DFT results

- Co4GeSi3 (R3): DFT-r2SCAN cell volume per atom 10.9 Å³ per atom
- Ca2BiVO6 (Cmc21): r2SCAN+rVV10 cell volume per atom 14.4 Å³ per atom
- alpha-AgSbS2 (C2/c): r2SCAN+rVV10 cell volume per atom 23.2 Å³ per atom [measured: volume = 23.17 Å³/atom (diffraction)]
- PaPt2Ga (Pnma): DFT-r2SCAN cell volume per atom 18.8 Å³ per atom
- MgBe3V8O24 (P1): DFT-r2SCAN cell volume per atom 22.4 Å³ per atom
- Li2ZnSiS4 (I-42m): DFT-HSE06 cell volume per atom 19.2 Å³ per atom
- Pb(OH)4 (Fdd2): r2SCAN+rVV10 cell volume per atom 8.5 Å³ per atom
- BaGd2O2F4 (P-3m1): DFT-PBE cell volume per atom 15.9 Å³ per atom
- K2PtAs2 (Cmcm): DFT-r2SCAN cell volume per atom 28.1 Å³ per atom
- lithium orthothiostannate (Li4SnS4) (P2221): DFT-r2SCAN cell volume per atom 20.3 Å³ per atom
- Ba2ZrSe4 (I4/mmm): r2SCAN+rVV10 cell volume per atom 31.2 Å³ per atom
- Ac2ThN2H4 (I-4m2): r2SCANh cell volume per atom 16.8 Å³ per atom